* SbSeI (space group C2/m): r²SCAN+D3(BJ) volume 33 Å³ per atom [measured: SbSeI (Pnma): volume = 31.15 Å³/atom (diffraction)]
* tetragonal Zr$_{2}$AgIn (space group P4/mmm): LDA volume 20 Å³ per atom
* orthorhombic NbW$_{2}$Mo$_{9}$ (space group Immm), (010) biaxial strain, ε = +1.5%: PET-OMat-S (machine-learned potential) volume 16 Å³ per atom
* orthorhombic GaAl$_{2}$P$_{3}$ (space group Imm2), (001) biaxial strain, ε = +3%: PBEsol volume 21 Å³ per atom
* triclinic seleninyl fluoride (space group P1), at 3 gigapascals: rVV10 volume 14 Å³ per atom [measured: SeOF2 (Pca21) at ambient pressure: volume = 16.44 Å³/atom (diffraction)]
* monoclinic K$_{2}$CdThS$_{4}$ (space group P2/m): r²SCAN+D4 volume 26 Å³ per atom
* CsCl-type potassium hydride: AFQMC volume 19 Å³ per atom [measured: KH (Fm-3m): volume = 23.15 Å³/atom (diffraction)]
* orthorhombic Au$_{2}$GeSe$_{3}$ (space group Imm2): HSE12s+SOC volume 25 Å³ per atom